Simulation summary

SnSi6C7 [Imm2]
functional: DFT-r2SCAN
calculated smallest direct gap: 1.243 eV

C6H6S6 [P21/c]
functional: r2SCAN+D4
calculated smallest direct gap: 2.540 eV

YAlO3 perovskite, +1% biaxial strain parallel to (100)
functional: DD-PBE0
calculated smallest direct gap: 7.907 eV

Sb4S3Te3 [Cm]
functional: rev-vdW-DF2
calculated smallest direct gap: 0.567 eV

InAlPSb [P-4m2], on the lattice of InGaPSb
functional: mBEEF
calculated smallest direct gap: 0.798 eV

rhombohedral Cd3Zn4S3Te4 [R3m, No. 160]
functional: DFT-HSE06
calculated smallest direct gap: 0.783 eV

monoclinic potassium hafnium oxide (K2Hf2O5) [C2/m, No. 12]
functional: DFT-PBEsol
calculated smallest direct gap: 3.624 eV

ZnSnSSe [P63mc]
functional: DD-RSH-CAM
calculated smallest direct gap: 1.555 eV
median energy of the optical transitions: 4.984 eV

monoclinic potassium strontium cadmium telluride (K2SrCd2Te4) [C2/m, No. 12], -0.8% biaxial strain parallel to (010)
functional: DFT-HSE06
calculated smallest direct gap: 2.069 eV
energy relative to the unstrained cell: 0.705 meV/atom
mean in-plane stress, positive in tension: -0.294 GPa

HP-clinoenstatite MgSiO3, +2% equibiaxial strain in (100), other strain components zero
functional: mBEEF
calculated smallest direct gap: 5.639 eV
expt.: unstrained MgSiO3 (enstatite, Pbca): band gap 8.8 eV (300 K, normal-incidence specular reflectance)

LiBa2CuAs2 [P-6m2]
functional: DFT-HSE06
calculated smallest direct gap: 1.195 eV

orthorhombic PbMg2Se2Te [Immm, No. 71]
functional: DFT-HSE06
calculated smallest direct gap: 1.875 eV
hole mass (harmonic mean over directions): 0.148 m_e

tetragonal ZrSeS [P-4m2, No. 115], uniaxial [100] strain of -0.5%
functional: DFT-HSE06
calculated smallest direct gap: 0.743 eV

rhombohedral Ge7S2SeTe4 [R3m, No. 160]
functional: DFT-HSE06
calculated smallest direct gap: 0.890 eV

rhombohedral barium palladium chloride (BaPdCl6) [R-3m, No. 166]
functional: HSE06+D3
calculated smallest direct gap: 1.936 eV

rhombohedral Cs3MoO3Br3 [R3, No. 146]
functional: HSEsol
calculated smallest direct gap: 3.916 eV

orthorhombic ordered In0.25Al0.75P [Amm2, No. 38], +2% equibiaxial strain in (100), other strain components zero
functional: OFR2
calculated smallest direct gap: 1.522 eV

MgZn2Hg2Te5 [Cm]
functional: DFT-HSE06
calculated smallest direct gap: 1.306 eV

monoclinic Ca2WSeO8 [P2/c, No. 13], uniaxial [100] strain of +2.25%
functional: DFT-r2SCAN
calculated smallest direct gap: 4.359 eV

monoclinic ordered Hg0.2Cd0.8Te [Cm, No. 8], in the unit cell of HgZn4Te5
functional: DFT (LDA)
calculated smallest direct gap: 0.826 eV
expt.: unstrained Hg0.2Cd0.8Te (alloy, F-43m): band gap 1.05 eV (300 K, optical transmission)

tetragonal cadmium aluminum oxide (CdAl2O4) [P-42m, No. 111], in the unit cell of CdGa2O4
functional: DFT-HSE06
calculated smallest direct gap: 3.755 eV
shear modulus (Hill average): 47.15 GPa
Young's modulus (Hill average): 119.7 GPa
elastic constant C11: 126.2 GPa
elastic constant C12: 79.15 GPa
elastic constant C13: 54.98 GPa

orthorhombic In3PAs2 [Imm2, No. 44], +1.6% equibiaxial strain in (001), other strain components zero
functional: DFT-HSE06
calculated smallest direct gap: 0.455 eV
expt.: unstrained In3PAs2 (alloy, F-43m): band gap 0.7 eV (0 K, transmission edge and photoluminescence)

monoclinic yttrium silver tin sulfide (YAgSn2S4) [P2/m, No. 10]
functional: DFT-HSE06
calculated smallest direct gap: 1.347 eV

rhombohedral potassium nitride (KN3) [R-3m, No. 166]
functional: evGW0@r2SCAN
calculated smallest direct gap: 7.753 eV